Formula	Space group	Case	measured	Method	Result
Sb2Ga2Se3Te3	P2/m	+1.8% shear strain between [010] and [100]	-	rev-vdW-DF2	DOS near E<sub>F</sub> (about ±0.2 eV) 0.357 states/eV per atom; E(ε) − E(0) 0.696 meV atom⁻¹; shear stress component 0.441 GPa
Ca6 N6 O1 W2	R-3, #148	at p = 6 GPa	-	DD-r²SCANH	calculated VBM–CBM gap 2.4 eV
Ni1 Se2	C2/m, #12	biaxially strained by +3.6% in the (001) plane	-	DFT-r2SCAN	DOS near E<sub>F</sub> (about ±0.2 eV) 0.537 states/eV per atom; E(ε) − E(0) 21.24 meV atom⁻¹; average in-plane normal stress (+ tensile, − compressive) 5.007 GPa
C4H10N2O4	P212121	at 2 GPa	C4H10N2O4 (P212121) at ambient pressure: optical gap 5.1 eV (single crystal, UV-vis absorbance and diffuse reflectance edge)	HSE06+D3(BJ)	calculated smallest direct gap 6.747 eV
Au2 Ga1 Mg1	P6<sub>3</sub>/mmc, #194	-	-	SCAN	calculated VBM–CBM gap 0.0 eV
Lu3GeS2	C2/c	-	-	DFT-r2SCAN	DOS near E<sub>F</sub> (about ±0.4 eV) 0.237 states/eV per atom
InGa6P3As4	R3m	-	-	DFT-PBEsol	calculated VBM–CBM gap 0.6 eV
Mg4 S1 Se2 Te1	C222, #21	uniaxial strain ∥ [001]: -1.6%	-	DFT-r2SCAN	cell volume per atom 27 Å3/atom